At the r2SCAN meta-GGA level, the (10-11) surface of Mg2Cu3Ga [R-3m] shows a surface energy σ of 1.41 J/m^2. According to r2SCAN meta-GGA, Tc4Pd3Zn [P-6m2] has a D_calc of 11.28 g/cm3, an energy relative to competing phases of 316 meV atom⁻¹, a cohesive energy per atom of 4.77 eV/atom and a density of states at the Fermi level of 0.62 per eV per atom. At the r2SCAN meta-GGA level, the (11-26) facet of LiNbO3-type PbZnO3 shows a surface energy σ of 1.10 J/m^2. At the HSE06 hybrid DFT level, Lu3ScO6 [R-3] shows a calculated band-gap energy of 5.95 eV. At the HSE06+D3 level, MgSnS2 [P21/m] shows a mean atomic volume of 19.9 Å³/atom. At the HSE06 hybrid DFT level, InGa5(OH)6F12 [P-3] shows a calculated band-gap energy of 5.39 eV. At the r2SCAN meta-GGA level, Ti5Ru8Ge3 [Pm-3m] shows an E_f of -0.78 eV/atom. According to r2SCAN+rVV10, K4Bi2S [C2/m] (remark: without spin-orbit coupling) has a calculated band-gap energy of 0.00 eV. At the r2SCAN meta-GGA level, Hf4Tl2GaN2 [P-6m2] shows a rigidity modulus of 75 GPa and an elastic modulus (E) of 188 GPa. At the r2SCAN meta-GGA level, CsSc2PaS4 [R-3m] shows an E_f of -1.93 eV/atom. At the r2SCAN+rVV10 level, Li3Ti8B18 [P-6m2] shows a magnetic moment per atom of 0.00 μB per atom. According to r2SCAN+rVV10, the (20-1) facet of GdIn7Se19S [P21] has a surface energy σ of 0.14 J/m^2. At the r2SCAN meta-GGA level, Mg4NiO5 [Fdd2] shows a D_calc of 4.14 g/cm3 and an energy relative to competing phases of 86 meV atom⁻¹. At the r2SCAN meta-GGA level, Co6Pt18BP3 [P4/mmm] shows a bulk modulus K of 233 GPa. At the r2SCAN+rVV10 level, the (021) facet of CuGaCOCl4 [P-1] (remark: perhaps lowered by a distortion) shows a surface energy σ of 0.12 J/m^2. At the DFT (PBEsol) level, BaCuSi [P213] shows a mean atomic volume of 23.2 Å³/atom. According to r2SCAN meta-GGA, the (001) surface of Sc5Se6S2 [P21] has a surface energy σ of 0.33 J/m^2. At the r2SCAN meta-GGA level, C14 ZrAl2 shows an E_f of -0.61 eV/atom. As measured, it has a formation enthalpy of -169 kJ/mol (give or take 0.023, at 298 K, by solution calorimetry). At the HSE06 hybrid DFT level, RbYTi2O6 [P4/mmm] shows a calculated direct band gap of 4.31 eV. According to HSE06 hybrid DFT, NaSr4SiS4 [I-4] has a calculated band-gap energy of 2.43 eV. At the r2SCANh level, ZnGa14GeN16 [P-42m] shows an E_f of -0.62 eV/atom. At the r2SCAN meta-GGA level, the (100) facet of Fe4Sb5Te3 [P1] shows a surface energy σ of 0.53 J/m^2. According to r2SCAN meta-GGA, Y3ThN4 [Pm-3m] has an E_f of -1.90 eV/atom. According to r2SCAN meta-GGA, ScNi2P2 [I4/mmm] has a D_calc of 5.77 g/cm3, an energy relative to competing phases of 6 meV atom⁻¹, a cohesive energy per atom of 5.03 eV/atom and a density of states at the Fermi level of 0.28 per eV per atom.